Cu2O (space group Pn-3m), (111) surface, 5.0 Å film | DFT (LDA) | CBM depth below vacuum 4.76 eV [experimental value: Cu2O (cuprite, Pn-3m): electron affinity = 3.1 eV (300 K, approximate)]
copper monochloride, (110)-cut slab, thickness ≈ 9 Å, I substituted for the outermost Cl | DFT-PBEsol | theoretical lowest direct bandgap 0.806 eV
orthorhombic CaSiSr (0 1 0) surface (space group Pnma), thickness t = 4.9 Å | DFT-PBE (remark: doubtful: it includes the strain energy of another functional's geometry) | surface formation energy 0.70 J/m²
zinc blende Si$_{0.5}$Ge$_{0.5}$ (1 1 0) surface, slab thickness 15.7 Å, H-passivated | HSE06@PBE | CBM depth below vacuum 3.29 eV
monoclinic BS$_3$Tl (space group P2$_1$/c) | WC | theoretical largest energy gap near the Fermi level 1.522 eV | theoretical highest occupied to lowest unoccupied eigenvalue gap 1.522 eV
trigonal Cd$_2$MgSeTe$_2$ (11$\bar{2}$0) surface (space group P3m1), thickness t = 4.5 Å | DFT-PBEsol (remark: doubtful: it includes the strain energy of another functional's geometry) | surface formation energy 0.32 J/m²
orthorhombic Si$_2$TiV (space group Cmmm), Y$_{\mathrm{V}}$, 1/8 substitution | DFT-PBEsol | electronic DOS in a window of about ±0.4 eV centered on the Fermi energy 0.716 states/eV per atom
hexagonal titanium disulphide (space group P6$_3$/mmc), 2D sheet, thickness of 3 layers | PBE+D3(BJ) | VBM depth below vacuum 6.27 eV
GaAlO3 (space group R-3), (0001) surface, 8.9 Å film | WC | VBM depth below vacuum 6.67 eV
rhombohedral CoOPtSe (11$\bar{2}$0) surface (space group R3m), thickness t = 9.2 Å | DFT-PBE | WF 5.05 eV
WSe2, neutral W vacancy in a sheet, 36-atom cell | DFT-PBE (remark: doubtful: the moment doesn't fit the electron count, so bands are partly filled on this k-mesh) | theoretical largest energy gap near the Fermi level 0.561 eV | theoretical highest occupied to lowest unoccupied eigenvalue gap 0.000 eV
Al2Cu (space group C2/m) | DFT (LDA) | cell volume per atom 13.8 Å3/atom [experimental value: Al2Cu (I4/mcm): volume = 14.96 Å³/atom (diffraction)]
SnO2 (space group P3221), (0001) surface, 12.5 Å film | HSE06@PBE | theoretical band gap 3.20 eV [experimental value: bulk SnO2 (P42/mnm): band gap = 3.6 eV (300 K, optical)]
monoclinic ordered HfS$_{0.5}$Se$_{0.5}$Te (space group Cm) | DFT-PBE | electronic DOS in a window of about ±0.4 eV centered on the Fermi energy 0.196 states/eV per atom
hexagonal hafnium(IV) telluride (space group P6$_3$mc), 2D sheet, layer number N = 1 | vdW-DF-C09 (remark: doubtful: it includes the strain energy of another functional's geometry) | enthalpy of formation -0.70 eV/atom
orthorhombic Co$_3$La$_2$ (1 1 0) surface (space group Cmce), thickness t = 4.3 Å | DFT-r2SCAN | electronic DOS in a window of about ±0.2 eV centered on the Fermi energy 0.681 states/eV per atom | spin polarization P close to the Fermi level 35.15 % | largest atomic spin magnetic moment 1.772 μB
orthorhombic cobalt monophosphide | DFT-r2SCAN | enthalpy of formation -0.52 eV/atom [experimental value: formation enthalpy = -34 kcal/mol (298 K)]
MgCdZnO3 (space group Imm2), neutral H interstitial, 30-atom cell | DFT-PBEsol | theoretical largest energy gap near the Fermi level 0.738 eV | theoretical highest occupied to lowest unoccupied eigenvalue gap 0.000 eV
fluorite-type SrCl2 (space group Fm-3m), (110) surface, 17.1 Å film | DFT-PBE | VBM depth below vacuum 6.00 eV
monoclinic As$_3$W$_2$ (space group C2/m), Si$_{\mathrm{As}}$ (site 2 of 3), Si doping level: 16.7% | DFT-PBE | electronic DOS in a window of about ±0.4 eV centered on the Fermi energy 0.420 states/eV per atom
TiGeSi (space group C2/c) | DFT-PBEsol | enthalpy of formation -0.58 eV/atom
Li2CaSiO4 (space group I-42m), (100) surface, 5.0 Å film | DFT (LDA) (remark: doubtful: it includes the strain energy of another functional's geometry) | surface formation energy 1.34 J/m²
trigonal ordered GaTe$_{0.5}$Se$_{0.5}$ (space group P3m1) | PBE+D3(BJ) (remark: without LO-TO splitting) | highest-frequency Γ mode without LO–TO splitting 294 cm^-1
monoclinic Si$_2$Sn (space group Cm) | DFT-r2SCAN | cell volume per atom 24.7 Å3/atom